{"compound": "NaMgNiF6", "space_group": "P-31c", "method": "PBE+U", "cell volume per atom [A^3/atom]": 11.7}
{"compound": "Li2HfF6", "space_group": "P-31m", "method": "SevenNet-l3i5+D3(BJ) (machine-learned potential)", "cell volume per atom [A^3/atom]": 11.1, "expt.": "volume 11.06 Å³/atom (293 K, diffraction)"}
{"compound": "ordered Hf0.2Ti0.8N", "space_group": "R-3m", "system": "under biaxial strain of +1% in the (0001) plane", "method": "GFN1-xTB (tight binding)", "cell volume per atom [A^3/atom]": 9.5}
{"compound": "PdNi", "space_group": "P-3m1", "method": "DFT-PBEsol", "cell volume per atom [A^3/atom]": 12.7}
{"compound": "TiMoS3Se", "space_group": "P3m1", "method": "DFT (LDA)", "cell volume per atom [A^3/atom]": 18.0}
{"compound": "CsCu2F3", "space_group": "Cmcm", "method": "WC", "cell volume per atom [A^3/atom]": 16.4}
{"compound": "NbBGe2", "space_group": "R3m", "system": "at 10 GPa", "method": "SevenNet-0 (machine-learned potential)", "cell volume per atom [A^3/atom]": 14.4}
{"compound": "Ga7P6As", "space_group": "Imm2", "system": "uniaxially strained by +1% along [100]", "method": "DFT-PBE", "cell volume per atom [A^3/atom]": 21.3}